First-principles data

Task: estimate the MACE-MPA-0+D3(BJ) (machine-learned potential) result for the (11-20) face of wurtzite InSb [P6_3mc] (7.0 Å film).
Answer: specific surface energy 0.53 J/m²

Task: estimate the PBEsol result for CdO [F-43m].
Answer: mean atomic volume 16.3 Å^3/atom
Experiment gives CdO (Fm-3m) a volume of 12.95 Å³/atom (diffraction).

Task: estimate the PET-OMat-S (machine-learned potential) result for TaFe3 [Fm-3m].
Answer: mean atomic volume 12.9 Å^3/atom

Task: estimate the r2SCAN result for ordered Ba0.5Sr0.25Ca0.25ZrO3 [I4/mmm] (remark: doubtful: the cell and its end members may not have kept one structure).
Answer: enthalpy of mixing ΔH_mix from the P4/mmm end members BaSrZr2O6 and BaCaZr2O6 0.414 meV/atom

Q: What does PET-OMat-S (machine-learned potential) give for In2Sc4AlN7 [Imm2]?
A: The formation enthalpy is -1.15 eV per atom.

Q: What does r2SCAN give for BaSrMgWO6 [F-43m]?
A: The theoretical electronic band gap is 3.16 eV.

Q: What does PBE give for Rb2CdICl3 [Immm] (remark: doubtful: the cell and its end members may not have kept one structure)?
A: The enthalpy of mixing ΔH_mix from the I4/mmm end members Rb2CdCl4 and Rb2CdI4 is 52.62 meV/atom.

Q: What does PBE give for a neutral Si vacancy defect (Vac_Si) (site 2 of 7) in Sn5Si7 [P3m1] (36-atom cell) (remark: doubtful)?
A: The total spin magnetic moment of the cell is 0.216 μ_B and the largest on-site spin moment is 0.012 μ_B.